Computed values

Calculations on Nb₂Sn₂O₇ (space group C2/m) with LDA yield a theoretical widest gap near the Fermi level of 1.911 eV and a theoretical gap between filled and empty levels of 1.911 eV. In experiments on Nb2Sn2O7 (Fd-3m), the band gap is 2.3 eV (powder, diffuse reflectance absorption edge).

Calculations on a neutral N vacancy (site 1 of 2) in Ga4N3P (space group I-42m) (32-atom cell) with HSE06 yield a theoretical widest gap near the Fermi level of 1.552 eV and a theoretical gap between filled and empty levels of 0.000 eV.

Calculations on neutral antisite indium on the sodium sublattice (In_Na) in InCd₂NaS₄ (space group I-42m) (calculated in a cell of 32 atoms) with HSE06 yield a theoretical widest gap near the Fermi level of 1.414 eV and a theoretical gap between filled and empty levels of 0.476 eV.

With HSE06, we obtain for a bromine-for-tellurium substitution (Br_Te) (next to 4 Hg) in ordered Cd₀.₂Hg₀.₈Te (space group I-4) (6.67% Br-doped) a theoretical widest gap near the Fermi level of 0.229 eV and a theoretical gap between filled and empty levels of 0.000 eV. Experimentally, undoped Cd0.2Hg0.8Te (alloy, F-43m) has a band gap of 0.16 eV (298 K, optical absorption).

With HSE06, we obtain for the neutral fluorine interstitial (Fᵢ) in Zn₂MgTe₃ (space group I-4m2) (calculated in a cell of 30 atoms) a theoretical widest gap near the Fermi level of 2.334 eV and a theoretical gap between filled and empty levels of 0.000 eV.

With B3LYP, we obtain for a neutral vacant silicon site (Va_Si) in cubic barium disilicide (calculated in a cell of 48 atoms) (remark: doubtful) a theoretical widest gap near the Fermi level of 0.467 eV and a theoretical gap between filled and empty levels of 0.467 eV. In the lab, undoped BaSi2 (orthorhombic, BaSi2 type, Pnma) shows a band gap of 1.3 eV (300 K, indirect; one of two listed values).

Calculations on ZrGe₂Si₃N₈ (space group Imm2) with r²SCAN yield a theoretical widest gap near the Fermi level of 2.464 eV and a theoretical gap between filled and empty levels of 2.464 eV.

With B3LYP, we obtain for a neutral In-on-Bi antisite in InBiO4 (space group P2/c) (24-atom cell) a theoretical widest gap near the Fermi level of 1.854 eV, a theoretical gap between filled and empty levels of 1.854 eV, a net spin moment of the cell of 2 μB and a largest spin moment on one atom of 0.813 μB.

Calculations on a neutral Zn vacancy in Cd2ZnTe3 (space group P1) (36-atom cell) with PBEsol yield a theoretical widest gap near the Fermi level of 0.844 eV and a theoretical gap between filled and empty levels of 0.000 eV.

With r2SCAN+rVV10, we obtain for CdCs₃H₅ (space group I4/mcm) a theoretical widest gap near the Fermi level of 2.916 eV and a theoretical gap between filled and empty levels of 2.916 eV.

Calculations on a barium-for-strontium substitution (Ba_Sr) in RhScSr₃O₆ (space group R-3c) (on 1 of 12 sublattice sites) with evGW0@r2SCAN yield a theoretical widest gap near the Fermi level of 4.559 eV and a theoretical gap between filled and empty levels of 4.559 eV.

Calculations on Bi substituting for Se (next to 3 Ga) in a sheet of GaAlSe2 (5.56% Bi) with N12 yield a theoretical widest gap near the Fermi level of 1.466 eV and a theoretical gap between filled and empty levels of 0.000 eV.

Calculations on SnRb₂Sb₂ (space group Ibam) with HSE06 yield a theoretical widest gap near the Fermi level of 1.201 eV and a theoretical gap between filled and empty levels of 1.201 eV.

Calculations on alpha-cristobalite BeF2 (space group P41212) with HSE06 yield a theoretical widest gap near the Fermi level of 10.32 eV and a theoretical gap between filled and empty levels of 10.32 eV.

With HISS, we obtain for a neutral vacant strontium site (Va_Sr) (8-fold site) in HfSr₄O₆ (space group R-3c) (calculated in a cell of 44 atoms) a theoretical widest gap near the Fermi level of 3.911 eV, a theoretical gap between filled and empty levels of 1.714 eV, a net spin moment of the cell of 2 μB and a largest spin moment on one atom of 0.788 μB.

With HSE06, we obtain for a hafnium-for-scandium substitution (Hf_Sc) in BiScSr₂O₆ (space group P2₁/c) (on 1 of 4 sublattice sites) (remark: doubtful) a theoretical widest gap near the Fermi level of 2.478 eV.